Calculated properties

Compound, Symmetry, Case, Functional, Volume [Å3/atom], lab value
8H-zinc sulfide, -, uniaxial [0001] strain of +1.5%, PET-OMAD-S (machine-learned potential), 19.4, "unstrained ZnS (8-layer polytype, P63mc): volume 19.71 Å³/atom (diffraction)"
bismuth-V, -, -, r²SCAN+D3(BJ), 30.4, Bi (R-3m): volume 35.38 Å³/atom (diffraction)
FeB-type lanthanum monosilicide, Pnma, -, PET-OMat-S (machine-learned potential), 25.6, volume 25.16 Å³/atom (diffraction)
CuNiCo, Cm, uniaxial [010] strain of -2%, DFT (PBEsol), 10.6, -
ordered Ca₀.₅Ba₀.₅TiO₃, P4/mmm, -, DFT (PBE), 12.4, -
orthorhombic magnesium germanium nitride, Pna2₁, under biaxial strain of +2% in the (100) plane, PBE+D3, 12.5, -
SnHfPb₂Te₆, P-3m1, at p = 3 GPa, DFT (PBE), 30.2, -
Mg3Zn2S3Se2, Cm, -, PET-OMat-S (machine-learned potential), 23.3, -